Simulation summary

crystal; space group; case; expt.; theory; remark; result
GaPdRuZr; #216; -; -; DFT-HSE06; without LO-TO splitting; highest Γ-point phonon frequency 204 1/cm
AlInMn; #131; -; -; DFT-r2SCAN; "not the ground state; doubtful"; min. optical phonon freq. at Γ (imag. as negative) 48.18 1/cm
WSeTe; #164; -; -; r2SCAN+rVV10; without LO-TO splitting; highest Γ-point phonon frequency 263 1/cm
Li2GeSe3; #44; -; -; DFT-HSE06; -; min. optical phonon freq. at Γ (imag. as negative) 53.15 1/cm
ZnPtLa; #187; -; -; LAK; -; enthalpy of formation -1.00 eV per atom
AlGaBa2; #160; -; -; DFT-PBEsol; -; "isotropic shear modulus μ (Hill approximation) 9.30 GPa; Hill-averaged Young's modulus 23.88 GPa; stiffness matrix element C11 55.72 GPa; stiffness matrix element C12 13.29 GPa; stiffness matrix element C13 3.38 GPa; stiffness matrix element C33 27.53 GPa"
Ac2NOBr; #156; -; -; HSE12; -; calculated VBM–CBM gap 2.91 eV
V2MoWO10; P-4; -; -; rVV10; not the ground state; V/N 13.4 A^3/atom
fergusonite LuNbO4; C2/c; +2% biaxial strain in the (001) plane; -; DFT-r2SCAN; -; V/N 12.1 A^3/atom
BiLi2SbTe4; #10; -; -; TASK; -; calculated minimum direct band gap 1.622 eV
WZr2S2Se4; #156; -; -; DFT-HSE06; -; calculated VBM–CBM gap 0.00 eV
La2Si2O7; C2/m; -; -; DFT-PBEsol; -; low-frequency dielectric constant 11.0
AlCoCaSr; #8; -; -; HSE12; -; calculated VBM–CBM gap 0.00 eV
Cd2MgPbTeSSe2; #1; -; -; DFT-PBEsol; -; "speed of sound (shear waves, polycrystal) 1.391 km/s; Debye temperature ΘD from the average sound velocity 151.2 K"
Rh3Sc; #221; -; -; DFT-r2SCAN; -; min. optical phonon freq. at Γ (imag. as negative) 152.3 1/cm
AlInSc4; #187; under +3% shear between [0001] and [1-100]; -; PET-MAD-S 1.6 (machine-learned potential); without LO-TO splitting; highest Γ-point phonon frequency 283 1/cm
MgCdCu4O6; Pmm2; -; -; DFT-HSE06; doubtful: a missing or small moment may come from starting with too little spin, or none; calculated VBM–CBM gap 0.00 eV
AlCa3O; #221; -; -; MACE-MPA-0 (machine-learned potential); -; V/N 23.0 A^3/atom
NiB; Cmcm; -4.5% uniaxial strain along [010], other dimensions held; -; DFT-HSE06; -; min. optical phonon freq. at Γ (imag. as negative) 226.9 1/cm
Nb2Ge; #129; -; -; HSE12s; -; electronic density of states near the Fermi level (within about 0.2 eV) 0.418 states/eV per atom
Ni3Ti2ZrSi3; #156; -; -; DFT (LDA); -; V/N 14.3 A^3/atom
Y3ScAg6; Amm2; -; -; DFT-r2SCAN; -; mean separation ⟨d⟩ between yttrium and its 14 closest neighbors 3.273 Å
In6PAs2Sb3; P3m1; -; -; DFT-PBEsol; -; bulk modulus B0 49 GPa
β′-MoO3; P21/c; +2% biaxial strain in the (001) plane; "MoO3 (P21/c): a = 7.425 Å (neutron powder diffraction, on the paper's own axes); unstrained MoO3 (orthorhombic, Pnma): density = 4.71 g/cm³"; DFT-PBEsol; -; "cell parameter a 7.402 Å; b 7.801 Å; cell parameter along the c axis 10.74 Å; calculated density 4.252 g/cm3; average nearest-neighbor distance 1.763 Å; shortest Mo nearest-neighbour distance 1.741 Å"
Ni2MoZrGe4; #99; -; -; DFT-PBEsol; -; enthalpy of formation -0.43 eV per atom
WSnS2Se2; #8; -; -; rVV10; -; electronic density of states near the Fermi level (within about 0.2 eV) 0.406 states/eV per atom
MgAgZn2; I4/mmm; -; -; BEEF-vdW; without LO-TO splitting; highest Γ-point phonon frequency 224 1/cm
boron nitride; #216; -1% axial strain in the [111] direction; unstrained BN (F-43m): volume = 5.91 Å³/atom (diffraction); PET-OMat-S+D3(BJ) (machine-learned potential); -; V/N 5.8 A^3/atom
GaAlS3; Cc; -; -; ωB97X; -; calculated VBM–CBM gap 8.15 eV
SrO2; Cmcm; +2.25% uniaxial strain along [001], other dimensions held; -; DFT-r2SCAN; -; "average nearest-neighbor distance 1.832 Å; shortest O nearest-neighbour distance 1.496 Å; largest O–ligand distance in the first coordination shell 1.496 Å"
Fe8Mo; #139; -; -; DFT-r2SCAN; doubtful; net magnetic moment μ 2.05 μB per atom
K2Na2ZrS3Se; Cm; -; -; DFT-PBEsol; -; ω_max(Γ) of the simulation cell 379.2 1/cm